Computed values

CoO (cobaltous oxide) in P42/mmc, #131
functional: r²SCAN
remark: doubtful: it relaxed to a cell whose proportions differ from the given one's by over 8%
net magnetization: 0.50 μB/atom

Dy2O2Se in P-3m1
functional: GGA-PBEsol
net magnetization: 2.00 μB/atom

PdCo2Mn in P4mm, #99
functional: GGA-PBEsol
net magnetization: 1.82 μB/atom

Pt2MnMg in Pmmm, #47, 3 GPa
functional: TASK
net magnetization: 0.00 μB/atom

Ti3MnFe2 in P4/mmm, at 4 GPa
functional: MGGAC
net magnetization: 0.09 μB/atom

VTl2F6 in Fm-3m, #225, -0.8% [111] uniaxial strain
functional: optB88-vdW
net magnetization: 0.11 μB/atom

VPt2S3Se3 in P3m1
functional: HSE
net magnetization: 0.14 μB/atom

VK2I3F in Immm, #71
functional: optB88-vdW
net magnetization: 0.43 μB/atom

Fe2Ni in Cmmm
functional: PBEsol+SOC
net magnetization: 1.80 μB/atom

VZn3 in Cmcm
functional: LDA
net magnetization: 0.14 μB/atom

Cr2La2O3S2 in I4/mmm, #139
functional: GGA-PBEsol
remark: not the ground state
net magnetization: 0.40 μB/atom

Au2TiSc in P4/mmm, #123
functional: HSE
net magnetization: 0.41 μB/atom

CdRu2Hf in P4/mmm, #123
functional: HSE
net magnetization: 0.25 μB/atom

TiCoAuGa in I-4m2, at 4 GPa
functional: rMS-RPBEl
net magnetization: 0.29 μB/atom

cubic perovskite barium ruthenium trioxide
functional: HSE
remark: doubtful
net magnetization: 0.41 μB/atom
lab value: saturation moment per atom = 0.16 μB (3C cubic perovskite)

ReO3-type titanous fluoride
functional: GGA-PBEsol
net magnetization: 0.25 μB/atom

Mg2YFe2 in I4/mmm
functional: LAK
net magnetization: 0.87 μB/atom

ZnMnIn2F6 in Fm-3m, #225, -1% (110) biaxial strain
functional: OFR2
net magnetization: 0.50 μB/atom

VS2 (vanadium(IV) sulfide) in R3m, #160, -3.6% [1-100] uniaxial strain, lateral dimensions fixed
functional: HISS
net magnetization: 0.33 μB/atom

MnCuGdGe2 in I-4m2, #119, -2.4% (100) biaxial strain
functional: r²SCAN
net magnetization: 2.17 μB/atom

NiMn2CoFe2 in P4mm, #99, fixed Fe2CoPt2Ni cell
functional: LDA
net magnetization: 2.28 μB/atom

RhKF6 in R-3, #148, 20 GPa
functional: MS0
net magnetization: 0.25 μB/atom

Co2CaO6 in P-31m, #162, +2.25% [11-20] uniaxial strain
functional: PBEsol+SOC
net magnetization: 0.44 μB/atom

Ga2AlMn6V3 in Immm, #71
functional: LDA
remark: doubtful
net magnetization: 0.49 μB/atom